Q: What does HSE06 give for tetragonal Ag1 Ga1 Se4 Zn2 (space group I-42m, tetragonal) (remark: without LO-TO splitting)?
A: The ω_max(Γ) is 250 1/cm.

Q: What does PBEsol give for triclinic Bi1 O10 Sb3 Si2 (space group P1, triclinic)?
A: The G_VRH is 41.75 GPa, the Hill Young's modulus E_H is 105.3 GPa, the highest Gamma-point phonon wavenumber of the calculated cell is 1023 1/cm, the mixing energy relative to Bi2SiO5 and Sb2SiO5 in the Cmc21 structure is 0.425 meV/atom, the Poisson's ratio from the Hill-averaged bulk and shear moduli is 0.261 and the polycrystalline longitudinal elastic wave velocity v_l is 4.621 km/s.

Q: What does PBEsol give for monoclinic Al5 Cu1 Ni2 (space group Pm, monoclinic)?
A: The bulk modulus B is 126 GPa.

Q: What does r2SCAN give for monoclinic O8 Si3 Sn1 (space group C2/m, monoclinic) (remark: without LO-TO splitting)?
A: The ω_max(Γ) is 902 1/cm.

Task: estimate the PBEsol result for tetragonal Cd1 Li2 Sn1 Te4 (space group I-4, tetragonal).
Answer: electron effective mass m* 0.41 m_0

Task: estimate the MACE-MPA-0 (machine-learned potential) result for cristobalite-type GeO2 (space group P41212, tetragonal) (-1% (100) biaxial strain).
Answer: mean atomic volume 15.8 Å³/atom
Experimentally, unstrained GeO2 (P42/mnm) has a volume of 9.23 Å³/atom (diffraction).

Q: What does HISS give for orthorhombic Ca4 Mg1 S3 Te2 (space group Imm2, orthorhombic)?
A: The highest Gamma-point phonon wavenumber of the calculated cell is 319.8 1/cm.

Q: What does r2SCAN+rVV10 give for orthorhombic O6 Pb1 Pd1 Pt2 (space group Cmmm, orthorhombic)?
A: The formation energy is -0.78 eV/atom.